According to PET-OMAD-S+D3(BJ) (machine-learned potential), monoclinic BeZn3S3Se (space group Cm) has a shear modulus (Hill average) of 36.35 GPa, a Young's modulus (Hill average) of 94.79 GPa, a Poisson's ratio (Hill average) of 0.304, a longitudinal speed of sound in a polycrystal of 5.438 km/s, a transverse speed of sound in a polycrystal of 2.886 km/s and an elastic Debye temperature of 365.8 K.

At the PBEsol level, tetragonal SrMnZnP (space group P4/nmm) shows a lowest optical phonon at the zone centre (negative if imaginary) of 35.03 cm⁻¹.

According to MACE-MPA-0 (machine-learned potential), cubic HfMnIrSn (space group F-43m) has an energy of formation of -0.40 eV/atom.

According to LAK, cubic Sc3BiO (space group Pm-3m) has an energy of formation of -1.27 eV/atom.

According to HSE06, PbMg4S3Se2 (space group Imm2) (on the lattice of PbCd4S3Se2) has a calculated band gap of 2.36 eV.

According to HSE06, tetragonal titanium monosilicide (space group P4/mmm) (lattice parameters set to TiAl values) (remark: doubtful) has a density of states within about 0.2 eV of the Fermi level of 0.369 states/eV per atom.

According to EAM (force field), CoPd4Ni2Ag (space group P4mm) has a volume of 13.8 Å³/atom.

According to PBEsol, cubic NaTlGeF6 (space group F-43m) has a volume of 15.8 Å³/atom.

Measurements on WCl6 (R-3) at ambient pressure find a volume of 25.50 Å³/atom (diffraction). According to rev-vdW-DF2, rhombohedral tungsten hexachloride (space group R-3) (pressurized to 6 GPa) has a volume of 20.4 Å³/atom.

According to EAM (force field), tetragonal TaPd2Cu (space group P4/mmm) (remark: without LO-TO splitting) has a top optical phonon of 209 cm-1.

According to rVV10, triclinic C22H32Te4 (space group P-1) (remark: without LO-TO splitting) has a top optical phonon of 3024 cm-1.

According to r2SCAN, monoclinic AcLaTl2Te3Se (space group C2/m) (biaxial ε_∥ = +1%, (001) plane) has a volume of 38.6 Å³/atom.